According to DFT-PBEsol, Fe2Ni9As (P4/mmm, No. 123) (at 2.5 GPa) has a cell volume per atom of 10.7 Å³/atom.
According to DFT (LDA), W3VTe8 (P-6m2, No. 187) has a maximum local spin moment of 0.708 Bohr magnetons.
Experimentally, unstrained Ti2N (I41/amd) has a volume of 12.58 Å³/atom (diffraction). At the DFT (r2SCAN) level, δ′-dititanium nitride (+2.25% biaxial strain in the (110) plane) shows a cell volume per atom of 13.0 Å³/atom.
At the hybrid DFT (HSE06) level, K2HgGeSe4 (I-42m) shows a compression modulus of 21 GPa.
According to DFT-PBEsol, Pb6SSe2Te3 (C2/m, No. 12) has a cell volume per atom of 30.3 Å³/atom.
According to rVV10, C2I4O2Pt2 (C2/c, No. 15) (-0.75% biaxial strain in the (001) plane) has a strain-induced change in total energy of 0.120 meV atom⁻¹ and a ⟨σ∥⟩ (tension positive) of -0.088 GPa.
According to DFT (r2SCAN), RbGaHf2O6 (P4/mmm) (remark: doubtful) has a direction-averaged hole mass mh (harmonic mean) of 1.838 m_e.
According to DFT-PBEsol, RhCo5Ni4 (P3m1) has a magnetization M of 1.14 μB per atom.
At the DFT-PBEsol level, NbWMoCo5 (Amm2, No. 38) shows a formation energy from the elements of -0.03 eV atom⁻¹.
According to r²SCAN+D4, C12H16Cl2AuN4O2 (P-1, No. 2) (at 2 GPa) (remark: doubtful: the average over energy may be far from the value at the Fermi level itself, and can even change the other way) has a near-Fermi-level density of states (DOS, window half-width ≈ 0.4 eV) of 0.073 states/eV per atom.
According to WC, PbGe3O8 (C2/m, No. 12) has a me* of 0.16 m_e.
At the WC level, Ba4AsTe2Br (I4/mmm, No. 139) shows a cell volume per atom of 39.9 Å³/atom.
According to DFT (r2SCAN), BaLaFeSnO6 (Pc, No. 7) (remark: not the ground state) has a compression modulus of 161 GPa.
According to hybrid DFT (HSE06), Co3Ni4Pd (P2/m, No. 10) has a calculated bandgap of 0.00 eV.
According to LAK, MgSn4Te5 (I4/m, No. 87) has a formation energy from the elements of -0.27 eV atom⁻¹.
According to DFT (LDA), ScSeCl (Pmmn, No. 59) has a me* of 1.12 m_e.